Calculated properties

When an atomically thin sheet of monoclinic LiGaCl₄ (C2/m) (1 layer) is calculated with HSE06@PBE, the ionisation energy is 8.78 eV.
When the (001) facet of sanmartinite (ZnWO₄) (4.9 Å film) is calculated with LDA, the ionisation energy is 7.96 eV.
We ran PBE on an atomically thin sheet of GaSe and found that its ionisation energy is 5.60 eV.
When the (112̄0) facet of trigonal CuInSe₂ (P3m1) (6.1 Å film) is calculated with PBE, the ionisation energy is 5.02 eV. Experimentally, CuInSe2 (I-42d) has an ionisation energy of 5.65 eV (single crystal, (011) face, photoelectron spectroscopy).
When the (0001) facet of rhombohedral LuOF (R3̄m) (6.2 Å film) is calculated with HSE06@PBE, the ionisation energy is 7.85 eV.
When a sheet of TiSSe (P63mc) (3 layers) is calculated with LDA (remark: doubtful), the ionisation energy is 6.32 eV.
When a sheet of Bi3SbTe6 (Cm) (2 layers) is calculated with PBE+D3(BJ) (remark: doubtful), the ionisation energy is 4.93 eV.
We ran LDA on an atomically thin sheet of tetradymite-type Sb₂SeTe₂ (R3̄m) (2 layers) and found that its ionisation energy is 5.01 eV.